Simulation summary

r²SCAN50 gives Cd2 S2 Se2 Sn1 (space group No. 42) a calculated band gap of 4.65 eV.
DFT (PBEsol) predicts that chalcopyrite CuAlSe2 (biaxially strained by -1% in the (100) plane) has a volume per atom of 21.1 Å³ per atom. In experiments on unstrained CuAlSe2 (I-42d), the volume is 21.54 Å³/atom (diffraction).
DFT (LDA) predicts that Cu1 Ir2 Pt1 (space group No. 225) has a volume per atom of 13.6 Å³ per atom.
DFT (r2SCAN) gives Cs2AuAs (space group Cmcm) (at 8 GPa) (remark: doubtful) a mean electronic dielectric constant ε∞ of 8.456 and a polarization-averaged long-wavelength refractive index of 2.908.